First-principles data

When a vanadium dopant on a Ca site in scheelite-type CaMoO₄ [I4₁/a] (sublattice concentration 1/8) is calculated with r2SCANh, the calculated maximum bandgap in the neighbourhood of the Fermi energy is 2.318 eV, the calculated energy gap between occupied and unoccupied states is 1.902 eV, the net magnetic moment of the simulation cell (spin only) is 3 μ_B and the maximum site-projected spin moment is 2.354 μ_B. Measurements on undoped CaMoO4 (I41/a) find a band gap of 4.76 eV (single crystal, optical absorption edge).